First-principles data

PBEsol+SOC predicts that Co2 Sn1 Ti1 (space group Fm-3m, #225) (fixed HfCo2Sn cell) has a density of states within about 0.2 eV of the Fermi level of 0.326 states/eV per atom, a largest spin moment on one atom of 1.090 μB and a largest orbital moment on one atom, in size of 0.046 μB. In the lab, unstrained Co2 Sn1 Ti1 (Fm-3m) shows an ordered moment of 1.03 μB (for Co, Moment per Co).
DFT (r2SCAN) gives Ag4 P2 Sr1 (space group R-3m, #166) a density of states within about 0.2 eV of the Fermi level of 0.070 states/eV per atom.
r²SCAN+D3(BJ)-ATM predicts that Au1 Ta2 Zr2 (space group I4/mmm, #139) has a density of states within about 0.2 eV of the Fermi level of 0.906 states/eV per atom, a Drude plasma energy (mean over directions) of 4.474 eV, a Drude plasma energy (in the basal plane) of 4.681 eV, a Drude plasma energy (along c) of 4.028 eV, a resistivity times mean free path, ρλ (mean over directions) of 10.31 10⁻¹⁶ Ω m² and a resistivity times mean free path, ρλ (in the basal plane) of 9.509 10⁻¹⁶ Ω m².
DFT (r2SCAN) gives Au1 La1 Si2 (space group R-3m, #166) (fixed LaRhSi2 cell) a density of states within about 0.2 eV of the Fermi level of 0.141 states/eV per atom, a Drude plasma energy (mean over directions) of 2.212 eV, a Drude plasma energy (in the basal plane) of 2.376 eV, a Drude plasma energy (along c) of 1.838 eV, a resistivity times mean free path, ρλ (mean over directions) of 62.57 10⁻¹⁶ Ω m² and a resistivity times mean free path, ρλ (in the basal plane) of 54.42 10⁻¹⁶ Ω m².